DFT results

optB88-vdW gives B1 SrO a volume of 17.2 Å³/atom. As measured, it has a volume of 14.99 Å³/atom (diffraction).

DFT (PBEsol) predicts that orthorhombic PdS2 has a volume of 18.9 Å³/atom. When it is measured, the volume is 18.99 Å³/atom (diffraction).